formula  space group  system  method  remark  result  experiment
CaNbO₄  No. 2  -  G0W0 with spin-orbit coupling  -  theoretical E_gap 5.35 eV  -
Hg3BeTe4  I-42m  (110) surface  r2SCAN+rVV10  -  surface energy γ 0.32 J m-2  -
rock-salt yttrium monotelluride  -  -  r2SCAN+rVV10  -  volume per atom 28.9 Å³ per atom  volume 28.57 Å³/atom (diffraction)
Ba₂PtSn₆  No. 164  -  r2SCAN meta-GGA  -  theoretical E_gap 0.00 eV  -
MnNiAs  No. 62  (210) facet, slab: large  r2SCAN meta-GGA  -  r²SCAN adsorption energy of O 0.17 eV  -
Ba₂Sc₂O₅  No. 55  -  a search for hops corrected in HSE06 (with a learned potential, which alone relaxed some or all structures)  -  copper interstitial migration energy along the most favorable pathway (HSE06) 1.58 eV  -
RuSi₁₅B₈P₈  No. 5  (223̄) facet  r2SCAN meta-GGA  may be polar  surface energy γ 1.60 J m-2  -
Hg₃Bi₄Sb₂  No. 2  -  r2SCAN+rVV10  -  bulk modulus K 26 GPa  -
Ca₂AgSbO₆  No. 11  -  HSE06 hybrid DFT  -  theoretical E_gap 1.75 eV  -
Zr3Hg  Pm-3n  (100) surface, sites: 1  RPA, on RPBE's structures  -  RPA adsorption energy of H -1.06 eV  -
Sc5SbTe4  I4/m  -  r2SCAN+rVV10  -  ρ_calc 5.64 g/cm3; energy relative to competing phases 54 meV per atom; E_coh per atom 4.64 eV atom⁻¹; electronic DOS g(EF) 0.68 per eV per atom  -
CsPt₄Ge₄  No. 87  -  RPBE  -  CH₃ adsorption energy using the revised PBE functional of Hammer, Hansen and Nørskov 0.46 eV  -